DFT results

compound & space group & method & incompressibility [GPa] & lab value \\
\hline
rock-salt lead monotelluride & - & DFT (PBE) & 38 & bulk modulus = 41 GPa (rock-salt) \\
delta-tungsten mononitride & P6̄m2 & DFT (PBE) & 376 & bulk modulus = 342 GPa (powder, hydrostatic volume compression) \\
Hg₅S₃SeTe & Imm2 & Stillinger-Weber (force field) & 57 & - \\
LaY₄N₅ & R3̄m & DFT (r2SCAN) & 160 & - \\